DFT results

Q: What does rVV10 give for a neutral Te-on-Mo antisite (site 2 of 2) in WMoTe4 (Pm) (24-atom cell)?
A: The D(E) averaged from about 0.4 eV below to about 0.4 eV above E$_F$ is 0.382 states/eV per atom.

Q: What does SevenNet-0 (machine-learned potential) give for the (010) facet of Ge$_2$N$_2$O (Cmc2$_1$) (8.7 Å film)?
A: The E$_{surf}$ is 1.46 J/m2.

Task: estimate the PET-OMAD-S (machine-learned potential) result for TiNbAl$_6$ (Cmmm).
Answer: ΔE$_f$ -0.41 eV atom⁻¹

Q: What does LDA give for a sheet of carbon (C) (R-3m) (4 layers) (remark: doubtful)?
A: The WF is 4.50 eV.
As measured, C (graphene) has a work function of 4.52 eV (monolayer, undoped transferred graphene film).

Task: estimate the GGA-PBEsol result for a neutral oxygen monovacancy (VO) (6-fold site) in strontium titanate (SrTiO$_3$) (P6$_3$/mmc) (30-atom cell).
Answer: mean radial shift ⟨Δr⟩ of the defect's first neighbours (negative if inward) 0.100 Å and maximum change in position of a host atom 0.353 Å

Q: What does r2SCAN+rVV10 give for a sheet of InGaSe2 (Cm) (2 layers)?
A: The calculated minimum direct band gap is 2.092 eV.

Q: What does revPBE give for V2B3 (Cmcm)?
A: The D(E) averaged from about 0.4 eV below to about 0.4 eV above E$_F$ is 0.401 states/eV per atom.

Q: What does GGA-PBE give for C substituting for N (site 1 of 4) in GaAl5N4As2 (P3m1) (1 in 16)?
A: The D(E) averaged from about 0.4 eV below to about 0.4 eV above E$_F$ is 0.107 states/eV per atom.

Task: estimate the GGA-PBE result for Hf substituting for Zr in ZrTaSi2 (R-3m) (1 in 7).
Answer: D(E) averaged from about 0.4 eV below to about 0.4 eV above E$_F$ 0.510 states/eV per atom

Task: estimate the GGA-PBEsol result for MnFeB$_2$ (Pmc2$_1$).
Answer: ΔE$_f$ -0.49 eV atom⁻¹

Q: What does optB86b-vdW give for the (001) facet of IrPtSi$_2$ (P2$_1$/m) (12.2 Å film)?
A: The calculated electronic band gap is 0.00 eV.

Q: What does GGA-PBE give for ordered LiAl$_{0.5}$In$_{0.5}$Se$_2$ (I-4)?
A: The electron band mass is 0.26 m0.

Q: What does LAK give for MnVO$_3$ (R3c)?
A: The largest atomic spin magnetic moment is 4.165 Bohr magnetons.

Task: estimate the MS2 result for a (001) film of PbSe (about 9 Å thick, with Ba for the outermost Pb).
Answer: calculated minimum direct band gap 1.383 eV

Task: estimate the PBEsol+D3 result for a sheet of rhombohedral bismuth selenide (1 layer).
Answer: valence band maximum below the vacuum level 5.90 eV

Q: What does r²SCAN give for the (10-10) surface of wurtzite InSb (P63mc) (15.9 Å film)?
A: The conduction band minimum below the vacuum level is 4.07 eV.
Experimentally, InSb (phase not stated) has an electron affinity of 4.59 eV (77 K).

Task: estimate the GGA-PBEsol result for the (0001) surface of rhombohedral Sb (R-3m) (18.4 Å film).
Answer: E$_{surf}$ 0.29 J/m2

Task: estimate the GGA-PBEsol result for a neutral hafnium monovacancy (VHf) in ordered Hf$_{0.5}$Ti$_{0.5}$O$_2$ (P-42$_1$m) (24-atom cell).
Answer: calculated max. energy gap near E$_F$ 2.235 eV and calculated occupied-unoccupied gap 0.000 eV
Experimentally, Hf0.5Ti0.5O2 (orthorhombic, Pbcn) has an optical gap of 3.42 eV (film, annealed, indirect allowed transition, XPS Hf:Ti 0.38:0.62, optical absorption).

Task: estimate the GGA-PBEsol result for B$_4$Sb$_3$P (P-43m) (remark: doubtful).
Answer: average ε$_∞$ 11.58 and n$_{avg}$ (long-wavelength limit, mean over directions) 3.404

Q: What does GGA-PBE give for the (010) facet of MnP-type palladium monogermanide (5.3 Å film)?
A: The D(E) averaged from about 0.4 eV below to about 0.4 eV above E$_F$ is 0.433 states/eV per atom.

Task: estimate the PET-OMAD-S (machine-learned potential) result for Si$_5$CGe$_4$ (R3m).
Answer: ΔE$_f$ 0.21 eV atom⁻¹

Q: What does SevenNet-l3i5+D3(BJ) (machine-learned potential) give for Zn$_2$HfSnO$_6$ (Cm)?
A: The K$_0$ is 120 GPa.

Q: What does GGA-PBEsol give for a neutral oxygen monovacancy (VO) in TiGeO$_4$ (I4$_1$/a) (24-atom cell)?
A: The maximum change in position of a host atom is 0.373 Å.

Task: estimate the GGA-PBEsol result for NbMo$_2$CN$_2$ (P-6m2).
Answer: cell parameter a 2.895 Å and c-axis length 8.449 Å

Task: estimate the PET-OMat-S+D3(BJ) (machine-learned potential) result for a neutral selenium monovacancy (VSe) (site 1 of 3) in ordered W$_{0.5}$Mo$_{0.5}$Se$_{1.5}$Te$_{0.5}$ (P3m1) (24-atom cell, from the pure elements).
Answer: formation energy 3.61 eV

Q: What does GGA-PBEsol give for LaSiGeNbO$_8$ (I-4m2) (remark: doubtful)?
A: The electron band mass is 5.93 m0.

Task: estimate the GGA-PBEsol result for AgTaS$_3$ (Cmcm).
Answer: cell parameter a 3.334 Å, cell parameter along the b axis 13.94 Å and c-axis length 7.701 Å
In the lab, it shows a = 3.376, b = 14.061, c = 7.749 Å (diffraction, on the paper's own axes).

Task: estimate the HSE06@PBE result for the (11-20) surface of MgCdZn2S4 (P3m1) (5.9 Å film).
Answer: conduction band minimum below the vacuum level 3.24 eV

Task: estimate the SevenNet-l3i5 (machine-learned potential) result for a sulfur atom occupying a nitrogen lattice site (SN) (site 1 of 2) in boron nitride (BN) (P-6m2) (1 in 18) (remark: doubtful: it includes the strain energy of another functional's geometry).
Answer: ΔE$_{sub}$ 4.42 eV

Q: What does GGA-PBE give for RhRu$_2$ (P-3m1)?
A: The ΔE$_f$ is 0.05 eV atom⁻¹.

Task: estimate the GGA-PBE result for the (010) facet of tantalum pentoxide (Ta$_2$O$_5$) (Cmmm) (19.5 Å film).
Answer: conduction band minimum below the vacuum level 4.52 eV
Experiment gives Ta2O5 (phase not stated) an electron affinity of 3.3 eV.

Q: What does GGA-PBE give for MnCoBi$_4$ (P2/m)?
A: The atomic volume is 24.9 Å^3/atom.